RbCuSe (I4/mmm, no. 139) / DFT (PBEsol) / average volume per atom 35 Å3/atom
ScCuS2 (P-421m, no. 113) / PET-OMAD-S (machine-learned potential) / average volume per atom 17 Å3/atom [experiment: ScCuS2 (P3m1): volume = 18.40 Å³/atom (diffraction)]
Ca2La4Sn2ON (I4/mmm, no. 139) / PET-OMat-S (machine-learned potential) / average volume per atom 25 Å3/atom
SnW4S3Se7 (P3m1) / r2SCAN+rVV10 / average volume per atom 21 Å3/atom
MgYIr2Ga2 (P-3m1, no. 164) / SevenNet-0 (machine-learned potential) / average volume per atom 18 Å3/atom
Al8PAs5Sb2 (R3m) / r2SCAN meta-GGA / average volume per atom 24 Å3/atom
Sr4Pd4Sb3As (Imm2, no. 44) / DFT (PBEsol) / average volume per atom 26 Å3/atom
Ta5Rh (P4/mmm, no. 123) / r2SCAN+rVV10 / average volume per atom 17 Å3/atom
anti-CdI2-type dititanium monoxide, +1% [1-100] uniaxial strain / HISS / average volume per atom 12 Å3/atom
CaLaPdCu (F-43m, no. 216) / MACE-MPA-0 (machine-learned potential) / average volume per atom 24 Å3/atom
hexagonal gallium monophosphide / GFN1-xTB (tight binding) / average volume per atom 23 Å3/atom [experiment: GaP (F-43m): volume = 20.24 Å³/atom (diffraction)]
CsH2I (Pmmn) / PBEsol+D3(BJ) / average volume per atom 27 Å3/atom
In4BAs4Sb (R3m, no. 160) / DFT (PBEsol) / average volume per atom 26 Å3/atom
Mg3Zn2O5 (C2/m, no. 12), (010) plane strained biaxially by -1.5% / DFT (PBEsol) / average volume per atom 9 Å3/atom
La2NbAsO8 (I-4m2, no. 119), (100) plane strained biaxially by +1% / MACE-MPA-0 (machine-learned potential) / average volume per atom 16 Å3/atom
CdZn3O4 (R3m), -1.6% biaxial strain in the (11-20) plane / DFT (PBEsol) / average volume per atom 13 Å3/atom
Pb4SeTe3 (P4/mmm), -3% biaxial strain in the (110) plane / HSE06 hybrid DFT / average volume per atom 32 Å3/atom
LuHgOS (Cmme, no. 67) / DFT (PBEsol) / average volume per atom 18 Å3/atom
CaLiAs (I4/mmm, no. 139) / DFT (PBEsol) / average volume per atom 21 Å3/atom
MgCdZnO3 (P-3m1, no. 164) / HISS / average volume per atom 11 Å3/atom
Sr3CaSiGeO8 (C2, no. 5) / rigid-ion Morse (force field) / average volume per atom 15 Å3/atom
AuInTe4 (C2/m, no. 12) / HSEsol+SOC / average volume per atom 28 Å3/atom
PoTe3Se8 (C2, no. 5) / r2SCAN+D3(BJ) / average volume per atom 29 Å3/atom
MgCd3Te3S (Cm, no. 8) / AM05 / average volume per atom 32 Å3/atom
ZrTaMoSi6 (P2, no. 3) / BLYP / average volume per atom 16 Å3/atom
Ba4Mg (I4/m) / PET-OMat-S (machine-learned potential) / average volume per atom 55 Å3/atom
CsZnTlF4 (I4mm, no. 107) / r2SCAN meta-GGA / average volume per atom 18 Å3/atom
YAu2Si2 (I4/mmm, no. 139) / optPBE-vdW / average volume per atom 19 Å3/atom
Mg2TiO4 (P-3m1) / BEEF-vdW / average volume per atom 12 Å3/atom
Ge5C3 (Cm, no. 8) / GFN1-xTB (tight binding) / average volume per atom 15 Å3/atom
BaPt2Zn2 (I4/mmm, no. 139), at 3 gigapascals / DFT (PBEsol) / average volume per atom 20 Å3/atom
Sr6Ag3AlSn2 (C2, no. 5) / r2SCAN meta-GGA / average volume per atom 33 Å3/atom